Calculated properties

| Formula | Symmetry | System | Method | Remark | Result | measured |
|---|---|---|---|---|---|---|
| NbTiSi2 | Immm, orthorhombic | uniaxial strain ε = -3.6% along [010] | r2SCAN meta-GGA | - | mean density of states in a window of roughly ±0.2 eV centred on E_F 0.497 states/eV per atom; average v_F 5.567 10⁵ m/s | - |
| Hf3Nb2N5 | R-3m | -1% uniaxial strain along [1-100] | PET-OMat-S (machine-learned potential) | - | volume 11 Å3/atom | - |
| HfSSe | P2/m, monoclinic | uniaxial strain ε = +0.5% along [001] | rev-vdW-DF2 | - | calculated smallest direct gap 0.733 eV | - |
| Si4Ge3C | Pm | - | DFT (PBE) | - | enthalpy of formation 0.3 eV per atom | - |
| PbCa2BaSe | P4/mmm, tetragonal | - | DFT (PBE) | - | density ρ 4.365 g/cc; ⟨d_NN⟩ 3.078 Å; a-axis length 5.578 Å; lattice parameter c 6.158 Å; average nearest-neighbor distance at the 6-coordinate Se site 2.886 Å | - |
| ordered Hf0.5Ti0.5O2 | Pmmm, orthorhombic | +2% isotropic strain within the (001) plane | DFT (PBEsol) | - | volume 12 Å3/atom | - |
| Pt2ZrCo2 | I4/mmm, tetragonal | - | MACE-MPA-0 (machine-learned potential) | - | G_Hill 35.26 GPa; VRH-averaged elastic modulus E 98.70 GPa; elastic constant C11 191.2 GPa; elastic constant C12 174.2 GPa; elastic constant C13 124.9 GPa; elastic constant C33 242.7 GPa | - |
| Sc2GeSb2Se7 | P-3m1, trigonal | -0.75% isotropic strain within the (0001) plane | GLLB-SC | - | calculated band gap 0.8 eV | - |
| tetragonal CoBa2Si2O7 | - | - | DFT (PBEsol) | - | volume 15 Å3/atom | volume 14.85 Å³/atom (293 K, diffraction) |
| LiCrOF3 | P21 | - | PBE+U | - | magnetic moment 0.3 μ_B/atom | - |
| BiIn | P4/nmm, tetragonal | uniaxial strain ε = -2.4% along [001] | PBE+D3(BJ) | doubtful | mean density of states in a window of roughly ±0.2 eV centred on E_F 0.344 states/eV per atom | - |
| Co2RhIr | P3m1, trigonal | - | revPBE | - | magnetic moment 0.9 μ_B/atom | - |
| WS3 | Pm-3m | +3% biaxial strain in the (001) plane | r2SCAN meta-GGA | - | density ρ 4.364 g/cc; ⟨d_NN⟩ 2.355 Å; min. S–1NN distance 2.306 Å; distance from sulfur to the furthest atom in its first coordination sphere 2.403 Å; out-of-plane strain normal to (001) -1.149 % | - |
| YAgO2 | P63/mmc, hexagonal | - | DFT (PBEsol) | without LO-TO splitting | maximum zone-center phonon frequency (no LO-TO splitting) 653 cm⁻¹ | - |
| AlScLa2O6 | P4/mmm, tetragonal | pressure: 4 GPa | DFT (PBEsol) | doubtful | hole effective mass (harmonic mean over directions) 0.908 m_e | - |
| Co4CdO5 | Cm, monoclinic | - | PET-OMat-S (machine-learned potential) | - | lowest zone-centre optic mode frequency (negative when imaginary) 59.58 cm⁻¹ | - |
| AlIn5As2Sb4 | P3m1, trigonal | - | PET-OMAD-S (machine-learned potential) | - | volume 31 Å3/atom | - |
| LuLaO3 | P3m1, trigonal | -0.8% isotropic strain within the (0001) plane | DFT (PBE) | - | volume 15 Å3/atom | - |
| ordered MoS0.25SeTe0.75 | P3m1, trigonal | +1% isotropic strain within the (0001) plane | PBE+D3(BJ) | - | lowest zone-centre optic mode frequency (negative when imaginary) 19.27 cm⁻¹ | - |
| Ga3GdO6 | R3, rhombohedral | - | r2SCAN meta-GGA | - | highest spin magnetic moment among all atomic sites 6.831 μB | - |
| TiSi2O6 | C222 | -1% biaxial strain in the (001) plane | rigid-ion Morse (force field) | - | ΔE vs. the undeformed cell 1.156 meV per atom; mean biaxial stress (tension positive) -1.196 GPa | - |
| monoclinic BiBaO3 | C2/m, monoclinic | +4.5% shear, axes [010] and [001] | RPBE | - | ΔE vs. the undeformed cell 4.733 meV per atom; shear component of the stress tensor 1.936 GPa | - |
| w-BN | P63mc | - | GW (G0W0 from LDA) | - | calculated band gap 7.0 eV | BN (hexagonal, P63/mmc): band gap 6.4 eV (approximate) |
| Ir4KO8 | I4/m, tetragonal | uniaxial strain ε = +2% along [001] | DFT (PBE) | - | mean ε_trans -0.630 % | - |
| GaAl5N6 | P31m, trigonal | - | PET-OMat-S (machine-learned potential) | - | elastic constant C44 109.8 GPa; VRH Poisson's ratio 0.234; Vickers hardness H_V from an empirical formula 18.38 GPa; polycrystalline P-wave velocity 9.746 km s⁻¹; isotropic aggregate V_S 5.740 km s⁻¹; Θ_D (elastic) 856.5 K | - |
| TiMnLa2O6 | Fm-3m, cubic | - | DFT (PBEsol) | - | magnetic moment 0.1 μ_B/atom | - |
| Pd5CoSi2Ge | Amm2 | -3% uniaxial strain along [100] | DFT (PBEsol) | - | volume 14 Å3/atom | - |
| CrPSe4 | - | sheet | DFT (PBEsol) | - | ionization potential (IP) 5.2 eV | - |
| MoTaS2Se2 | P-6m2, hexagonal | - | PBE+D3(BJ) | - | mean density of states in a window of roughly ±0.2 eV centred on E_F 0.449 states/eV per atom; G_Hill 35.48 GPa; VRH-averaged elastic modulus E 87.95 GPa; elastic constant C11 192.4 GPa; elastic constant C12 50.00 GPa; elastic constant C13 10.80 GPa | - |
| CoAgRuTa | Pmmm, orthorhombic | - | DFT-LDA | - | magnetic moment 0.2 μ_B/atom | - |
| TiCdPAs | R3m, rhombohedral | +1% isotropic strain within the (0001) plane | DFT (PBEsol) | - | a-axis length 4.239 Å; lattice parameter c 18.64 Å; density ρ 4.572 g/cc; ⟨d_NN⟩ 2.395 Å; min. As–1NN distance 2.517 Å; distance from arsenic to the furthest atom in its first coordination sphere 2.724 Å | - |
| B4As3Sb | Cm, monoclinic | -3% (001) biaxial strain, out-of-plane dimension fixed | DFT (PBEsol) | - | ΔE vs. the undeformed cell 29.64 meV per atom; mean biaxial stress (tension positive) -11.42 GPa | - |